DFT results

crystal; space group; case; functional; remark; result; measured
HgPbS2; R3m, rhombohedral; under 6 GPa; HSE06@PBE; -; calculated Eg (direct) 1.772 eV; -
wurtzite AlN; P63mc; -; DFT (PBE); -; volume per atom 11 Å³/atom; volume = 10.43 Å³/atom (diffraction)
TiO2; Fd-3m; -0.75% biaxial strain in the (110) plane; GLLB-SC; doubtful; directional harmonic mean hole mass ⟨1/mh*⟩⁻¹ 1.752 m_e; unstrained TiO2 (anatase, I41/amd): hole mass = 0.8 m_e
ordered Ba0.75Sr0.25O; Pm-3m, cubic; +1.5% strain applied along the [001] axis; optB88-vdW; -; volume per atom 21 Å³/atom; -
CSi2; C2/m; -2.4% biaxial strain in the (100) plane, other dimensions held; GFN1-xTB (tight binding); -; "electronic density of states at the Fermi level N(EF) 0.129 states/eV per atom; energy difference ΔE with respect to the unstrained lattice 18.27 meV/atom; ⟨σ∥⟩ (tension positive) -8.852 GPa"; -
Nb2TaVN4; P4/mmm, tetragonal; -; DFT (PBEsol); -; "electronic density of states near the Fermi level (within about 0.2 eV) 0.557 states/eV per atom; spin polarization P close to the Fermi level 10.22 %; highest spin magnetic moment among all atomic sites 0.798 Bohr magnetons"; -
orthorhombic TiBaO3; -; -1.5% strain applied along the [010] axis; r2SCAN0; -; calculated Eg (direct) 4.841 eV; unstrained TiBaO3 (tetragonal, P4mm): smallest direct gap = 3.05 eV (single crystal, 298 K, from k^2 extrapolation, optical absorption edge)
PbCd3Se4; Amm2, orthorhombic; -; AM05; doubtful: the gap is so narrow that the bands may be inverted; CBM effective mass 0.18 m_e; -
Ga2AgAu; Fm-3m, cubic; -; DFT (PBE); without LO-TO splitting; highest-frequency Γ mode without LO–TO splitting 106 cm^-1; -
MgS; Fm-3m; on the lattice of MgSe; PET-OMAD-S (machine-learned potential); -; "GH 32.13 GPa; modulus of elasticity (Hill average) 76.90 GPa; second-order elastic constant C11 68.14 GPa; second-order elastic constant C12 29.29 GPa; second-order elastic constant C44 45.03 GPa; ν_VRH 0.197"; -
BiSb3SeTe5; Cm, monoclinic; -; PET-MAD-S 1.6+D3(BJ) (machine-learned potential); -; lowest zone-center optical phonon frequency (negative if imaginary) 17.90 cm^-1; -
Tl3SbCl6; Fm-3m, cubic; under 6 GPa; DFT-LDA; -; calculated E_gap 0.0 eV; -
Zn6S2Se3Te; P3m1, trigonal; [0001], [1-100] shear strain component = +1.5%; DFT (PBEsol); doubtful: the gap is so narrow that the bands may be inverted; CBM effective mass 0.11 m_e; -
CdZnSn2O6; R3; -0.5% biaxial strain in the (0001) plane; DFT (PBE); -; strain along the (0001) plane normal 0.456 %; -
Al3GaIn2N6; P3m1, trigonal; -; DFT (PBE); -; compression modulus 159 GPa; -
chalcopyrite CuGaSe2; I-42d; at 3 GPa; PET-OMat-S (machine-learned potential); without LO-TO splitting; highest-frequency Γ mode without LO–TO splitting 246 cm^-1; CuGaSe2 (chalcopyrite, I-42d) at ambient pressure: highest zone-centre phonon = 273 cm⁻¹ (single crystal, E mode, Raman)